Calculated properties

a TlHgCl3(010) slab (space group Pnma) (8.6 Å thick film) was studied in HISS, where its calculated band gap equals 4.40 eV. Measurements on bulk TlHgCl3 (Pnma) find a band gap of 2.74 eV (single crystal, 292 K, optical absorption edge).
Cu3ScIn2O6 (space group C2/m) was studied in r2SCAN meta-GGA (remark: doubtful), where its hole mass (harmonic mean over directions) equals 2.910 m_e.
A neutral interstitial boron atom in Cu6InO8Cl (space group Fm-3m) (32-atom simulation cell) was studied in r2SCAN meta-GGA, where its density of states within about 0.4 eV of the Fermi level equals 0.422 states/eV per atom.
Within r2SCAN meta-GGA, a neutral silicon vacancy defect (site 1 of 6) in Si6C5Ge (space group Pm) (24-atom simulation cell) is found to have a mean outward shift of the defect site's first shell of neighbours of 0.013 Å and a largest shift of a host atom of 1.843 Å.
a CaMg2PBi(11-20) slab (space group P3m1) (6.7 Å thick film) was studied in DFT (PBEsol), where its surface energy equals 0.72 J/m2.
The (100) surface of YbAg2Si2 (space group I4/mmm) (4.1 Å film) was studied in r2SCAN meta-GGA, where its surface energy equals 1.26 J/m2.
a Pd8Sn(110) slab (space group I4/mmm) (17.6 Å thick film) was studied in DFT (PBEsol), where its surface energy equals 1.86 J/m2.
Within MACE-MPA-0 (machine-learned potential), Ni substituting for Pt in Mg5YPt (space group Cmcm) (1 in 6) is found to have a substitution energy of 1.88 eV.
Neutral interstitial tin in AuCu6Sn5 (space group P-6m2) (36-atom host supercell, chemical potentials taken from the elemental phases) was studied in DFT (PBEsol), where its formation energy equals -0.17 eV.
Y6RuGa2 (space group P-62m) was studied in optPBE-vdW (remark: doubtful: it includes the strain energy of another functional's geometry), where its formation energy equals -0.43 eV/atom.
A neutral La interstitial in BaLaTi2O5 (space group P4/mmm) (36-atom cell) was studied in r2SCAN meta-GGA, where its largest shift of a host atom equals 1.248 Å.
The (100) surface of Rb2PdSSe (space group Cmc21) (7.4 Å film) was studied in HSE06 hybrid DFT, where its electron affinity equals 1.64 eV.
Within r2SCAN meta-GGA, a neutral gallium vacancy defect (site 4 of 6) in Ga6AlSb7 (space group P1) (28-atom simulation cell) is found to have a mean outward shift of the defect site's first shell of neighbours of -0.248 Å and a largest shift of a host atom of 0.295 Å.
Within GAM, thallium incorporated on the indium sublattice in InGa2AlP4 (space group P3m1) (1/4 substitution) is found to have a substitution energy of 1.10 eV.
Within SCAN+rVV10, Mg2TaPd9 (space group P4/mmm) is found to have a density of states within about 0.4 eV of the Fermi level of 0.681 states/eV per atom.
Within optPBE-vdW, indium incorporated on the palladium sublattice in TaPd (space group P4/nmm) (1/16 substitution) is found to have a substitution energy of 1.48 eV.
Within DFT (PBEsol), K3AuBr2 (space group Immm) is found to have a bulk modulus of 14 GPa.
A neutral titanium vacancy defect in ZrTiMoPd (space group F-43m) (32-atom host supercell, chemical potentials taken from the elemental phases) was studied in DFT (PBEsol), where its formation energy equals 3.70 eV.
LaNi6Cu6 (space group C2/m) was studied in TM, where its density of states within about 0.4 eV of the Fermi level equals 0.841 states/eV per atom.
Mn substituting for Cr in Fe2CrCSn (space group P4/mmm) (16.7% Mn) was studied in DFT (PBEsol), where its density of states within about 0.4 eV of the Fermi level equals 0.926 states/eV per atom, its spin polarisation near the Fermi level equals -20.97 %, its net spin moment of the cell equals 17.53 μB and its largest spin moment on one atom equals 1.515 μB.
Within HSE06 hybrid DFT, copper incorporated on the silicon sublattice in wurtzite-derived beryllium silicon nitride (1/8 substitution) is found to have a substitution energy of 8.40 eV.
Within DFT (PBEsol), a neutral Y-on-Ru antisite (site 1 of 2) in Y3RuO6 (space group R-3) (40-atom cell, from the pure elements) is found to have a formation energy of -3.22 eV.
a TaW2Mo(110) slab (space group F-43m) (6.7 Å thick film) was studied in DFT (PBEsol), where its surface energy equals 3.45 J/m2.
Tin incorporated on the aluminum sublattice in BaZn3Al4 (space group P4/mmm) (1/16 substitution) was studied in HSE06 hybrid DFT, where its density of states within about 0.4 eV of the Fermi level equals 0.290 states/eV per atom.